Computed values

Q: What does PBE+D3(BJ) give for substitutional Cd on the In site (next to 1 In and 3 Se) in ordered InSe0.5S0.5 (No. 187) (1 of 16 replaced)?
A: The lattice constant a is 3.967 Å, the lattice constant c is 16.22 Å, the mean distance from the doped site to its 4 nearest neighbours is 2.657 Å and the change in volume per atom is -0.535 %.

Task: estimate the GGA-PBEsol result for PtIr3 (No. 194).
Answer: lattice constant a 5.438 Å, lattice constant c 4.482 Å, density 22.32 g/cm³, mean distance to the nearest neighbour 2.710 Å and shortest distance between two atoms 2.706 Å

Q: What does GGA-PBE give for InGa3Sb4 (Amm2)?
A: The lattice constant a is 4.463 Å, the lattice constant b is 8.935 Å, the lattice constant c is 12.62 Å, the density is 5.350 g/cm³, the mean distance to the nearest neighbour is 2.710 Å and the mean distance from Sb to its 4 nearest neighbours is 2.735 Å.

Q: What does GGA-PBEsol give for Zr2AlC MAX phase (P63/mmc)?
A: The lattice constant a is 3.291 Å and the lattice constant c is 14.52 Å.
When Zr2AlC (P63/mmc) is measured, a = 3.323, c = 14.57 Å (powder XRD).